First-principles data

Crystal  Space group  System  experiment  Method  Result
AlZr2Ti  P4/mmm  -  -  TPSS  calculated electronic band gap 0.0 eV
TiMoSiGe  Pmm2  -  -  PBEsol  Debye characteristic temperature from elastic data 481.7 K
Zr4Pd4LiAg3  Imm2  -  -  PBEsol  V/N 17 Å^3/atom
orthorhombic perovskite YInO3  -  -0.8% (010) biaxial strain  unstrained YInO3 (P63cm): static permittivity 10 (295 K, impedance spectroscopy)  r2SCAN+D3(BJ)  static k value 25
AgZn2GaSe4  I-42m  -  -  HSE06  calculated smallest direct gap 1.782 eV
Ga2AlBP4  P-42m  -  -  PBEsol  softest optical mode frequency at q = 0 (negative if unstable) 103.4 cm-1
LuAuSSe  R-3m  -  -  PET-OMAD-S (machine-learned potential)  heat of formation -0.9 eV per atom
LiO  P-62m  at 3 GPa  LiO (P63/mmc) at ambient pressure: volume 8.37 Å³/atom (diffraction)  AM05  V/N 8 Å^3/atom
TaNb2S2Se4  P3m1  -  -  HISS+SOC  calculated electronic band gap 0.0 eV
Sc4InAl  P-6m2  +1.5% shear strain between [0001] and [1-100]  -  r2SCAN+SOC  DOS within ~0.2 eV of E_F 1.258 states/eV per atom; total energy per atom referenced to zero strain 0.775 meV/atom; stress in shear 0.751 GPa
TaCu2  I4/mmm  -  -  BEEF-vdW  V/N 14 Å^3/atom
InGaSe2  Pmn21  fixed InGaS2 cell  -  HSE12s  calculated electronic band gap 1.3 eV
CuGa3As2Te2  P-4m2  -  -  HISS  calculated smallest direct gap 1.314 eV
CsKLi2Te2  P4mm  -  -  PET-OMat-S (machine-learned potential)  V/N 34 Å^3/atom
Hg4Mg2SeTe5  Cm  -  -  r²SCAN  calculated electronic band gap 0.4 eV
RhPt2Zn  I-4m2  -  -  TM  heat of formation -0.2 eV per atom